Calculated properties

At the HSE06 level, Ba2UCuO6 (barium uranium copper oxide) [I4/m, tetragonal] shows a calculated band-gap energy of 3.15 eV.

According to HSE06, a (010)-oriented intermetallic Au2Al surface [Cmc2_1, orthorhombic] (film thickness 13.3 Å) has a calculated band-gap energy of 0.00 eV. When bulk Au2Al (phase not stated) is measured, the band gap is 0 eV (metallic, no gap).

According to r2SCAN, a (10-10)-oriented intermetallic Mg2Ga surface [P-62m, hexagonal] (film thickness 18.7 Å) has a calculated band-gap energy of 0.00 eV.

According to HSE06+D3, a sheet of Pt3SeS5 [Cm] (2 layers) has a calculated band-gap energy of 1.71 eV.

At the SCAN level, a two-dimensional (2D) nanosheet of PtS2 (platinum sulfide) [R-3m, rhombohedral] (number of layers: 3) shows a calculated band-gap energy of 1.36 eV. When PtS2 (P-3m1) is measured, the optical gap is 1.6 eV (nanostructure, 1 layer).

At the HSE06 level, the (100) surface plane of GdTe2 (gadolinium telluride) [P4/nmm, tetragonal] (film thickness 6.6 Å) shows a calculated band-gap energy of 0.00 eV.

At the HISS level, a (010)-oriented film of intermetallic Y2PtGa2 (thickness ≈ 8 Å, indices referred to the ordered cell, Al substituted for the outermost Ga) shows a calculated band-gap energy of 0.00 eV.

At the HSE12 level, a (101)-oriented intermetallic FeBi2 surface [I4/mcm, tetragonal] (film thickness 6.5 Å) shows a calculated band-gap energy of 0.00 eV.

According to HSE06, FeCo3Ni2 [P-1] has a calculated band-gap energy of 0.00 eV.

According to vdW-DF-cx, Ca2PdH4 (calcium palladium hydride) [I4/mmm, tetragonal] has a calculated band-gap energy of 0.49 eV.

At the HISS level, intermetallic Y3Pd2Zn [P-3m1, trigonal] shows a calculated band-gap energy of 0.00 eV.

At the BEEF-vdW level, CoPt2Ni2 [R3m] shows a calculated band-gap energy of 0.00 eV.